## CsUF6 (cesium hexafluorouranate(V)) (space group R-3)
LDA+U results
remark: doubtful
elastic constant C44: 3.05 GPa
Poisson's ratio (Hill average): 0.329
longitudinal speed of sound in a polycrystal: 2.370 km/s
transverse speed of sound in a polycrystal: 1.196 km/s
elastic Debye temperature: 154.8 K

## Fe2NiB3 (space group R32), in the unit cell of Fe2RuB3
DFT (PBEsol) results
elastic constant C44: 164.6 GPa
largest spin moment on one atom: 0.717 μB

## LaAuGa2Al4 (space group P4/mmm)
MACE-MPA-0 (machine-learned potential) results
elastic constant C44: 57.58 GPa
Poisson's ratio (Hill average): 0.282
longitudinal speed of sound in a polycrystal: 4.946 km/s
transverse speed of sound in a polycrystal: 2.726 km/s
elastic Debye temperature: 334.8 K

## YSc2AlC (space group P4/mmm)
MACE-MPA-0 (machine-learned potential) results
elastic constant C44: 72.47 GPa
Poisson's ratio (Hill average): 0.179
longitudinal speed of sound in a polycrystal: 7.215 km/s
transverse speed of sound in a polycrystal: 4.510 km/s
elastic Debye temperature: 547.5 K

## KYCoCl6 (space group P312)
PET-OMat-S (machine-learned potential) results
elastic constant C44: 5.95 GPa
Poisson's ratio (Hill average): 0.306
longitudinal speed of sound in a polycrystal: 3.216 km/s
transverse speed of sound in a polycrystal: 1.700 km/s
elastic Debye temperature: 182.4 K

## Zr2TiAg3 (space group P4/mmm)
SevenNet-l3i5 (machine-learned potential) results
elastic constant C44: 57.73 GPa
Poisson's ratio (Hill average): 0.358
longitudinal speed of sound in a polycrystal: 4.413 km/s
transverse speed of sound in a polycrystal: 2.072 km/s
elastic Debye temperature: 259.9 K

## Li2PtAl (space group F-43m)
DFT (PBEsol) results
elastic constant C44: 66.18 GPa
Poisson's ratio (Hill average): 0.305
longitudinal speed of sound in a polycrystal: 4.487 km/s
transverse speed of sound in a polycrystal: 2.375 km/s
elastic Debye temperature: 332.4 K

## MoMnIr6 (space group P-6m2)
MACE-MPA-0 (machine-learned potential) results
remark: not the ground state
elastic constant C44: 139.9 GPa
Poisson's ratio (Hill average): 0.259
longitudinal speed of sound in a polycrystal: 5.233 km/s
transverse speed of sound in a polycrystal: 2.985 km/s
elastic Debye temperature: 407.2 K

## Zr2InN (space group R3m)
PET-OMAD-S (machine-learned potential) results
elastic constant C44: 68.45 GPa
Poisson's ratio (Hill average): 0.265
longitudinal speed of sound in a polycrystal: 5.425 km/s
transverse speed of sound in a polycrystal: 3.067 km/s
elastic Debye temperature: 394.5 K

## MgCdZn4O6 (space group P3m1)
SevenNet-l3i5 (machine-learned potential) results
elastic constant C44: 26.96 GPa
Poisson's ratio (Hill average): 0.372
longitudinal speed of sound in a polycrystal: 5.658 km/s
transverse speed of sound in a polycrystal: 2.556 km/s
elastic Debye temperature: 364.3 K

## La2CdZnSb2O2 (space group P-4m2)
MACE-MPA-0 (machine-learned potential) results
elastic constant C44: 23.33 GPa
Poisson's ratio (Hill average): 0.322
longitudinal speed of sound in a polycrystal: 3.853 km/s
transverse speed of sound in a polycrystal: 1.976 km/s
elastic Debye temperature: 233.8 K

## Ni2CrAl3O8 (space group R-3m)
rigid-ion Morse (force field) results
elastic constant C44: 71.21 GPa
Poisson's ratio (Hill average): 0.331
longitudinal speed of sound in a polycrystal: 8.339 km/s
transverse speed of sound in a polycrystal: 4.192 km/s
elastic Debye temperature: 657.5 K

## Fe2CoNi (space group P-6m2)
EAM (force field) results
elastic constant C44: 42.34 GPa
Poisson's ratio (Hill average): 0.359
longitudinal speed of sound in a polycrystal: 4.975 km/s
transverse speed of sound in a polycrystal: 2.330 km/s
elastic Debye temperature: 348.4 K

## TiWNbC3 (space group P3m1)
MACE-MPA-0 (machine-learned potential) results
elastic constant C44: 205.9 GPa
Poisson's ratio (Hill average): 0.278
longitudinal speed of sound in a polycrystal: 7.644 km/s
transverse speed of sound in a polycrystal: 4.241 km/s
elastic Debye temperature: 640.0 K

## ZrTa3 (space group Fm-3m), in the unit cell of TiTa3
AM05 results
elastic constant C44: 62.91 GPa
Poisson's ratio (Hill average): 0.378
longitudinal speed of sound in a polycrystal: 4.464 km/s
transverse speed of sound in a polycrystal: 1.975 km/s
elastic Debye temperature: 256.3 K

## Mn2NiAl3 (space group P4/mmm)
MACE-MPA-0 (machine-learned potential) results
elastic constant C44: 117.5 GPa
Poisson's ratio (Hill average): 0.270
longitudinal speed of sound in a polycrystal: 6.667 km/s
transverse speed of sound in a polycrystal: 3.740 km/s
elastic Debye temperature: 528.0 K

## P2Se3 (diphosphorus triselenide) (space group P-3m1)
rev-vdW-DF2 results
elastic constant C44: 9.13 GPa
Poisson's ratio (Hill average): 0.277

## Rh8Ga (space group I4/mmm)
PET-OMat-S (machine-learned potential) results
elastic constant C44: 130.4 GPa
Poisson's ratio (Hill average): 0.300
longitudinal speed of sound in a polycrystal: 5.580 km/s
transverse speed of sound in a polycrystal: 2.983 km/s
elastic Debye temperature: 410.4 K

## YOI (yttrium oxyiodide) (space group R-3m)
PET-OMAD-S+D3(BJ) (machine-learned potential) results
elastic constant C44: 14.31 GPa
Poisson's ratio (Hill average): 0.286

## CsErSe2 (space group R-3m)
MACE-MPA-0 (machine-learned potential) results
elastic constant C44: 21.38 GPa
Poisson's ratio (Hill average): 0.230
longitudinal speed of sound in a polycrystal: 3.339 km/s
transverse speed of sound in a polycrystal: 1.977 km/s
elastic Debye temperature: 203.9 K

## HgCd3S3Te (space group P3m1)
Stillinger-Weber (force field) results
elastic constant C44: 27.04 GPa
Poisson's ratio (Hill average): 0.284
longitudinal speed of sound in a polycrystal: 4.046 km/s
transverse speed of sound in a polycrystal: 2.223 km/s
elastic Debye temperature: 246.1 K

## wurtzite HgTe (space group P63mc)
DFT (r2SCAN) results
elastic constant C44: 11.00 GPa
Poisson's ratio (Hill average): 0.350
longitudinal speed of sound in a polycrystal: 2.737 km/s
transverse speed of sound in a polycrystal: 1.316 km/s
elastic Debye temperature: 133.9 K
lab value: HgTe (F-43m): Poisson's ratio = 0.344 (isotropic average of measured elastic constants), longitudinal speed of sound = 2.76 km/s (298 K); HgTe (sphalerite, F-43m): Debye temperature = 141 K

## MgPbSSe (space group R3m)
PET-OMat-S (machine-learned potential) results
elastic constant C44: 35.08 GPa
Poisson's ratio (Hill average): 0.276
longitudinal speed of sound in a polycrystal: 3.984 km/s
transverse speed of sound in a polycrystal: 2.216 km/s
elastic Debye temperature: 255.3 K

## TaCoAg2Al4 (space group P4/mmm)
MACE-MPA-0 (machine-learned potential) results
elastic constant C44: 34.14 GPa
Poisson's ratio (Hill average): 0.364
longitudinal speed of sound in a polycrystal: 4.930 km/s
transverse speed of sound in a polycrystal: 2.281 km/s
elastic Debye temperature: 307.5 K